Simulation summary

At the HSE06 hybrid DFT level, WI4F2 in C2/m shows a calculated VBM–CBM gap of 0.31 eV.

According to HSE06 hybrid DFT, cubic TiPtBa2O6 in Fm-3m has a calculated VBM–CBM gap of 2.54 eV.

According to HSE06 hybrid DFT, monoclinic WMgO4 in C2/m has a calculated VBM–CBM gap of 4.49 eV. As measured, WMgO4 (wolframite, P2/c) has a band gap of 4.06 eV (direct, optical absorption).

At the HSE06 hybrid DFT level, Ge2O3 in R-3 shows a calculated VBM–CBM gap of 3.89 eV.

At the r2SCAN meta-GGA level, tetragonal NiCaC in P4_2/mmc shows a calculated VBM–CBM gap of 0.08 eV.

According to r2SCAN+D3, tetragonal CdBiO2Br in I4mm has a calculated VBM–CBM gap of 1.86 eV. Measurements on CdBiO2Br (alloy, I4/mmm) find a band gap of 2.76 eV (nanostructure, diffuse reflectance).

At the HSE06 hybrid DFT level, rhombohedral Mg2NCl in R-3m shows a calculated VBM–CBM gap of 3.71 eV.

According to HSE06 hybrid DFT, triclinic Cr3ScSe4S2 in P-1 has a calculated VBM–CBM gap of 0.76 eV.

At the GGA-PBE level, cubic AlCuZr2 in Fm-3m shows a calculated VBM–CBM gap of 0.00 eV.

At the HSE06 hybrid DFT level, tetragonal MgNaAs in P4/nmm shows a calculated VBM–CBM gap of 1.76 eV.

At the HSE06 hybrid DFT level, orthorhombic Cs2Te2O5 in Amm2 shows a calculated VBM–CBM gap of 3.17 eV.

According to DD-r2SCANH with spin-orbit coupling, CuC4N3 in Fdd2 has a calculated VBM–CBM gap of 5.47 eV.

At the r2SCAN+rVV10 level, tetragonal LaCaSb in I4/mmm shows a calculated VBM–CBM gap of 0.00 eV.

According to r2SCAN meta-GGA, orthorhombic GaCsSBr2 in Pca2_1 has a calculated VBM–CBM gap of 3.70 eV.

According to GW (G0W0 from r2SCAN), LaNbO4 in I41/a (start: r²SCAN) has a calculated VBM–CBM gap of 6.34 eV. Measurements on LaNbO4 (C2/c) find an optical gap of 4.35 eV (from a fit that allows for excitons, at an unstated temperature, by diffuse reflectance, on a powder).

At the r2SCAN meta-GGA level, hexagonal Be3IrTi3Si2 in P-62m shows a calculated VBM–CBM gap of 0.00 eV.